Simulation summary

Formula & Symmetry & Case & Theory & Remark & Result & expt. \\
\hline
O$_6$TeZn$_3$ & R3 & - & DFT-LDA & - & mean electron effective mass 0.22 m_e & - \\
PS$_3$Sn & P2$_1$/c & biaxial ε$_∥$ = -0.75%, (001) plane & PET-OMat-S (machine-learned potential) & - & volume 24 Å³/atom & unstrained PS3Sn (P21/c): volume 22.66 Å³/atom (diffraction) \\
VAg3 & Pm-3m & +0.5% uniaxial strain along [111] & MACE-MPA-0 (machine-learned potential) & - & volume 18 Å³/atom & - \\
InAs & P63/mmc & - & DFT (PBEsol) & - & bulk modulus 70 GPa & InAs (zincblende, F-43m): bulk modulus 58.1 GPa \\
AlGaPSb & R3m & - & DFT (PBE) & - & lowest optical phonon at the zone centre (negative if imaginary) 70.31 cm⁻¹ & - \\
InP & - & under uniaxial strain of -0.5% in the [110] direction & r2SCAN+D3(BJ) & - & volume 25 Å³/atom & unstrained InP (F-43m): volume 25.41 Å³/atom (diffraction) \\
4H-CGe & - & biaxial ε$_∥$ = +2%, (0001) plane & GFN1-xTB (tight binding) & - & hole mass (harmonic mean over directions) 0.486 m_e; energy relative to the unstrained cell 11.39 meV/atom; mean in-plane stress, positive in tension 7.076 GPa & - \\
HfNb$_2$Si$_3$ & Cmmm & - & PET-OMAD-S (machine-learned potential) & - & shear modulus (Hill average) 54.54 GPa; Young's modulus (Hill average) 146.5 GPa; Poisson's ratio (Hill average) 0.343; longitudinal speed of sound in a polycrystal 5.428 km/s; transverse speed of sound in a polycrystal 2.654 km/s; elastic Debye temperature 352.0 K & - \\
CoGa$_2$Ru & P4/mmm & - & PET-OMat-S (machine-learned potential) & - & formation energy -0.3 eV/atom & - \\
ScAu2 & Fd-3m & - & r2SCAN meta-GGA & - & density of states within about 0.2 eV of the Fermi level 1.139 states/eV per atom & - \\
Sr & Im$\bar{3}$m & biaxial ε$_∥$ = +0.8%, (001) plane & DFT (PBEsol) & - & volume 51 Å³/atom & unstrained Sr (Fm-3m): volume 56.32 Å³/atom (diffraction) \\
CdSe$_2$Zn & P6$_3$mc & biaxial ε$_∥$ = -3%, (0001) plane & PET-OMat-S (machine-learned potential) & without LO-TO splitting & highest zone-center phonon frequency 230 cm-1 & - \\
AlLa$_2$O$_6$Sc & I4/m & - & revPBE & - & calculated smallest direct gap 3.633 eV & - \\
purple plague (Al$_2$Au) & - & - & PET-OMat-S (machine-learned potential) & - & longitudinal speed of sound in a polycrystal 3.345 km/s; transverse speed of sound in a polycrystal 0.686 km/s; elastic Debye temperature 88.30 K & Debye temperature 192 K (from 197Au recoil-free fraction, Mössbauer recoil-free fraction) \\
Ga2TeSe & P-6m2 & +1.6% uniaxial strain along [1-100] & SevenNet-0+D3(BJ) (machine-learned potential) & - & lowest optical phonon at the zone centre (negative if imaginary) 16.71 cm⁻¹ & - \\
NiO & Fm-3m & - & DFT (PBE) & doubtful & bulk modulus 208 GPa & bulk modulus 199 GPa (powder, high-pressure X-ray diffraction) \\
N$_2$NbTa & P$\bar{6}$m2 & - & PET-OMat-S (machine-learned potential) & - & elastic constant C44 190.9 GPa; Poisson's ratio (Hill average) 0.231; longitudinal speed of sound in a polycrystal 7.371 km/s; transverse speed of sound in a polycrystal 4.360 km/s; elastic Debye temperature 646.0 K & - \\
Ga$_4$InN$_5$ & R$\bar{3}$m & biaxial ε$_∥$ = +0.5%, (0001) plane & GFN1-xTB (tight binding) & - & energy relative to the unstrained cell 0.420 meV/atom; mean in-plane stress, positive in tension 1.119 GPa & - \\
Al$_5$Nb & P6$_3$22 & under uniaxial strain of -1.6% in the [0001] direction & DFT (PBE) & - & lattice constant a 5.038 Å; lattice constant c 8.905 Å; density 3.865 g/cm³; mean distance to the nearest neighbour 2.785 Å; shortest distance from Al to its first shell of neighbours 2.781 Å; longest distance from Al to its first shell of neighbours 2.954 Å & - \\
AuAgMg2 & Fm-3m & - & LAK & - & density of states within about 0.2 eV of the Fermi level 0.262 states/eV per atom; mean Fermi velocity 13.11 10⁵ m/s & - \\
LiO$_2$Sb & Pmma & biaxial ε$_∥$ = +1%, (001) plane & DFT-LDA & doubtful: it relaxed to a cell whose proportions differ from the given one's by over 8% & volume 13 Å³/atom & - \\
HfO$_8$Ti$_2$Zr & Pm & under uniaxial strain of +0.75% in the [010] direction & DFT (PBEsol) & - & volume 18 Å³/atom & - \\
SiGe & P21 & - & DFT (PBEsol) & doubtful: it includes the strain energy of another functional's geometry & formation energy 0.0 eV/atom & - \\
AuCu$_3$O$_2$ & R$\bar{3}$m & - & DFT (PBE) & doubtful: it includes the strain energy of another functional's geometry & formation energy -0.3 eV/atom & - \\
Si2CGe & Pmm2 & - & PET-OMAD-S (machine-learned potential) & - & volume 15 Å³/atom & - \\
Al$_2$NiRu & P4/mmm & - & r2SCAN meta-GGA & - & bulk modulus 194 GPa & - \\
Bi$_2$CuLaSe$_5$ & P3m1 & - & DFT (PBE) & doubtful: it includes the strain energy of another functional's geometry & formation energy -0.7 eV/atom & - \\
Ga$_2$LaNi & Cmmm & - & r2SCAN meta-GGA & - & volume 20 Å³/atom & - \\
LaLuO$_3$ & P3m1 & - & DFT (PBEsol) & - & lowest optical phonon at the zone centre (negative if imaginary) 100.0 cm⁻¹; mean electronic relative permittivity 4.604; long-wavelength refractive index (mean over directions) 2.146; birefringence (extraordinary less ordinary index) -0.033 & - \\
Ta2NbC3 & P-3m1 & - & r2SCAN+D3(BJ) & - & calculated band gap 0.0 eV & - \\
chalcopyrite CuInS$_2$ & I$\bar{4}$2d & - & PW91 & - & volume 22 Å³/atom & volume 21.04 Å³/atom (diffraction) \\
Fe$_2$PdRu & P4/mmm & biaxial ε$_∥$ = +1.5%, (100) plane & WC & not the ground state & calculated band gap 0.0 eV & - \\